When Ag2ScAlO4 (P-3m1) is calculated with PBE, the bulk elastic modulus is 134 GPa.
When PdPt3Ge4 (Pm) is calculated with PBE, the shortest Ge–neighbor distance in the first coordination shell is 2.507 Å and the longest Ge–neighbour distance in the first coordination sphere is 2.697 Å.
When tetragonal γ-lithium aluminum oxide (-0.8% biaxial strain in the (001) plane) is calculated with PET-MAD-S 1.6+D3(BJ) (machine-learned potential), the atomic volume is 10.1 Å^3/atom. As measured, unstrained LiAlO2 (P41212) has a volume of 10.43 Å³/atom (345 K, diffraction).
We ran PBEsol on TaVH (Cm) and found that its density of electronic states g(E) within roughly 0.2 eV on either side of the Fermi level is 0.622 states/eV per atom and its average v_F is 4.464 10⁵ m/s.
We ran HSE06@PBE on Cd2ZnS3 (P3m1) and found that its calculated minimum direct band gap is 2.211 eV.
When cubic SrTiO3 (Pm-3m) (+2% biaxial strain in the (001) plane, other dimensions held) is calculated with PBE, the lowest zone-center optical phonon frequency (negative if imaginary) is -227.9 cm-1, the ε_∞ (isotropic average) is 6.450, the static refractive index n(0) averaged over directions is 2.540 and the birefringence (n_e − n_o) is 0.020. As measured, unstrained SrTiO3 (Pm-3m) has an electronic permittivity of 6.2 (square of refractive index). As measured, unstrained SrTiO3 (cubic, Pm-3m) has a refractive index of 2.409 (at 589 nm, synthetic). As measured, unstrained SrTiO3 (phase not stated) has a size of the birefringence of 0.001 (single crystal, 99% 18O-substituted, ferroelectric, approximate low-temperature maximum, zero field, rotating analyzer).
When antifluorite dipotassium oxide is calculated with PBEsol, the bulk elastic modulus is 31 GPa.
We ran PBE+D3(BJ) on TiSn4S9Se (P3m1) and found that its E_f is -0.66 eV/atom.
When BaZn4Si3 (P4/mmm) is calculated with r2SCAN+rVV10, the density of electronic states g(E) within roughly 0.2 eV on either side of the Fermi level is 0.203 states/eV per atom.
We ran LAK on tetragonal BaTiO3 (P4mm) (+1.5% biaxial strain in the (100) plane) and found that its orientationally averaged effective hole mass (harmonic average) is 1.276 mₑ, its energy difference ΔE with respect to the unstrained lattice is 3.087 meV per atom and its average in-plane stress (σ_xx + σ_yy)/2 (tensile > 0) is 2.663 GPa.
We ran PBEsol on Lu2NAs (P3m1) and found that its density is 8.183 g/cc, its ⟨d_NN⟩ is 2.321 Å, its lattice parameter along the a axis is 3.926 Å, its c is 6.672 Å and its avg. 1NN shell distance (Lu site) is 2.292 Å.
We ran revPBE on Ge3Si5 (Pmm2) (+2% biaxial strain in the (001) plane) and found that its calculated energy band gap is 0.16 eV.
We ran SevenNet-l3i5 (machine-learned potential) on Ag2NiSn (Pmm2) and found that its lowest zone-center optical phonon frequency (negative if imaginary) is 55.81 cm-1.
When W2SeTe3 (P3m1) (at 6 GPa) is calculated with rVV10, the calculated energy band gap is 0.32 eV.
We ran LDA on In5GaN6 (P3m1) (+0.5% uniaxial strain along [0001]) and found that its atomic volume is 14.6 Å^3/atom.
When lithium tantalate (R3) (R3 order with 61% unlike pairs) is calculated with PBE, the ΔE relative to the R3c configuration is 128.4 meV per atom.
When thallium(I) chloride (Cmcm) is calculated with rev-vdW-DF2, the Voigt–Reuss–Hill shear modulus is 6.57 GPa, the Hill Young's modulus E_H is 17.72 GPa, the isotropic Poisson ratio (VRH) is 0.349, the speed of sound (longitudinal, polycrystalline) is 2.083 km/s and the transverse elastic wave velocity in the polycrystal is 1.004 km/s. In experiments on TlCl (CsCl type, Pm-3m), the longitudinal speed of sound is 2.276 km/s (300 K, Hill average from single-crystal constants, ultrasonic pulse) and the transverse speed of sound is 1.159 km/s (298 K, Hill average from single-crystal constants, ultrasonic pulse). In experiments on TlCl (Pm-3m), the shear modulus is 9.2 GPa, the Young's modulus is 24 GPa and the Poisson's ratio is 0.33.
When AlGe2TaO6 (Fm-3m) (at 8 GPa) is calculated with mBJ, the calculated minimum direct band gap is 2.847 eV.
We ran non-SCC DFTB (tight binding) on silica (Pna2_1) and found that its bulk elastic modulus is 22 GPa. In experiments on SiO2 (amorphous), the bulk modulus is 36.9 GPa.
When C15 ScNi2 (-0.5% biaxial strain in the (001) plane) is calculated with PET-OMAD-S (machine-learned potential), the atomic volume is 13.1 Å^3/atom. When unstrained ScNi2 (Fd-3m) is measured, the volume is 13.72 Å³/atom (diffraction).
We ran Tersoff (force field) on GeSi3 (Pmn21) (+1.5% biaxial strain in the (001) plane) (remark: without LO-TO splitting) and found that its highest phonon wavenumber at q = 0 (without LO–TO splitting) is 515 cm-1. When Si0.75Ge0.25 (diamond-type random alloy, Fd-3m) is measured, the highest zone-centre phonon is 502 cm⁻¹ (film, 300 K, Raman scattering).
We ran BLYP on SnTi3S8 (P-4) (remark: doubtful: it relaxed to a cell whose proportions differ from the given one's by over 8%) and found that its E_f is -1.00 eV/atom.
When selenium (P3_121) (+2% uniaxial strain along [0001], other dimensions held) is calculated with PBE+D3(BJ) (remark: without LO-TO splitting), the highest phonon wavenumber at q = 0 (without LO–TO splitting) is 198 cm-1. When unstrained Se (P3221) is measured, the highest zone-centre phonon is 237 cm⁻¹ (Raman-active A1 mode).
We ran PBE on InH2F (P4/mmm) and found that its bulk elastic modulus is 54 GPa.
We ran GW (G₀W₀@LDA) on TiSnS4 (P-3m1) (on the lattice of ZrSnS4) and found that its calculated minimum direct band gap is 1.354 eV.
When titanium dioxide (P4_2/nmc) (at 6 GPa) is calculated with r2SCAN (remark: doubtful), the enthalpy relative to the fluorite phase is -141.5 meV per atom.
We ran PBEsol on TaNbN2 (Imm2) (-3% biaxial strain in the (100) plane) and found that its longest N–neighbour distance in the first coordination sphere is 2.194 Å and its lattice strain Δd/d_0 of the (100) planes is 2.020 %.
We ran PBE on GaAlNP (Pmm2) (-0.5% uniaxial strain along [100]) and found that its atomic volume is 15.5 Å^3/atom.
We ran PET-OMat-S (machine-learned potential) on AuGaSi (F-43m) (remark: without LO-TO splitting) and found that its highest phonon wavenumber at q = 0 (without LO–TO splitting) is 181 cm-1.
We ran WC on Cu2GePSb (P4mm) and found that its density of electronic states g(E) within roughly 0.2 eV on either side of the Fermi level is 0.339 states/eV per atom.
When InAlN2 (R-3m) is calculated with rSCAN, the calculated minimum direct band gap is 2.566 eV. Experiment gives Al0.5In0.5N (alloy, wurtzite, P63mc) an optical gap of 2.56 eV (film, sputtered on sapphire, degenerate n-type 10^20-10^21 cm-3, Burstein-Moss shifted).
We ran AM05 on cadmium telluride (on the lattice of HgTe) and found that its orientationally averaged effective hole mass (harmonic average) is 0.142 mₑ. When unstrained CdTe (F-43m) is measured, the hole mass is 0.72 m_e.